Computed values

[r²SCAN] NpRhIn5 [No. 123]: formation enthalpy = -0.47 eV per atom
[r2SCAN+U] LiMn2O4 [Pmn21]: calculated band gap = 0.00 eV [experiment: LiMn2O4 (Fd-3m): band gap 1.2 eV]